[r2SCAN meta-GGA] HfNbO₄ (I4₁md, no. 109) (remark: without LO-TO splitting): ω_max(Γ) = 790 cm^-1
[r2SCAN meta-GGA] Mg₃HfZr₂N₆ (C2/m, no. 12) (remark: without LO-TO splitting): ω_max(Γ) = 655 cm^-1
[r2SCAN meta-GGA] LiNb₂O₅ (Cmcm, no. 63) (remark: without LO-TO splitting): ω_max(Γ) = 769 cm^-1
[r2SCAN meta-GGA] Nb₂Rh₂GaSb (I4̄2d, no. 122) (remark: without LO-TO splitting): ω_max(Γ) = 250 cm^-1
[r2SCAN+U] CoV5O12 (P1) (remark: without LO-TO splitting): ω_max(Γ) = 937 cm^-1
[r2SCAN+U+rVV10] Mn5O9F (P1) (remark: without LO-TO splitting): ω_max(Γ) = 641 cm^-1
[r2SCAN+rVV10] Sr₂CuCl₆ (P2₁/c, no. 14) (remark: without LO-TO splitting): ω_max(Γ) = 304 cm^-1
[r2SCAN+U] Sr₃TiMo₂O₉ (C2, no. 5) (remark: without LO-TO splitting): ω_max(Γ) = 808 cm^-1
[r2SCAN+rVV10] BaYAgTeSe2 (Cmcm) (remark: has imaginary modes; without LO-TO splitting): ω_max(Γ) = 187 cm^-1
[r2SCAN meta-GGA] Ca₂LaAgS₄ (P2/m, no. 10) (remark: has imaginary modes; without LO-TO splitting): ω_max(Γ) = 293 cm^-1
[r2SCAN meta-GGA] Nd2MgRuO6 (P21/c) (remark: without LO-TO splitting): ω_max(Γ) = 687 cm^-1
[r2SCAN meta-GGA] G-phase Mg₆Ni₁₆Si₇ (remark: without LO-TO splitting): ω_max(Γ) = 435 cm^-1
[r2SCAN+rVV10] CdSbO2F (P21/m) (remark: has imaginary modes; without LO-TO splitting): ω_max(Γ) = 675 cm^-1
[r2SCAN+rVV10] LiOH·H₂O (C2/m, no. 12) (remark: without LO-TO splitting): ω_max(Γ) = 3723 cm^-1 [experiment: highest zone-centre phonon = 3570 cm⁻¹ (diffuse-reflectance infrared spectroscopy)]
[r2SCAN meta-GGA] Zn₅TeSe₄ (R3m, no. 160) (remark: without LO-TO splitting): ω_max(Γ) = 239 cm^-1
[r2SCAN meta-GGA] YbCuAl2 (R-3m) (remark: without LO-TO splitting): ω_max(Γ) = 422 cm^-1
[r2SCAN meta-GGA] Cd₄BeS₅ (I4̄, no. 82) (remark: without LO-TO splitting): ω_max(Γ) = 479 cm^-1
[r2SCAN meta-GGA] cementite-type Pd₃Si (remark: without LO-TO splitting): ω_max(Γ) = 390 cm^-1
[r2SCAN+rVV10] BaSr₂CaSe₄ (P2/m, no. 10) (remark: without LO-TO splitting): ω_max(Γ) = 190 cm^-1
[r2SCAN meta-GGA] YBCO6.5 (Ba₄Y₂Cu₆O₁₃) (Pmmm, no. 47) (remark: without LO-TO splitting): ω_max(Γ) = 663 cm^-1
[r2SCAN+rVV10] Ca₃Mg₂Cu₂Sb₄ (P3̄m1, no. 164) (remark: without LO-TO splitting): ω_max(Γ) = 269 cm^-1
[r2SCAN meta-GGA] CaIn (Pm-3m) (remark: without LO-TO splitting): ω_max(Γ) = 156 cm^-1
[r2SCAN meta-GGA] SrCaZnP₂ (Cmc2₁, no. 36) (remark: without LO-TO splitting): ω_max(Γ) = 299 cm^-1
[r2SCAN meta-GGA] SrRhSbO6 (P312) (remark: has imaginary modes; without LO-TO splitting): ω_max(Γ) = 654 cm^-1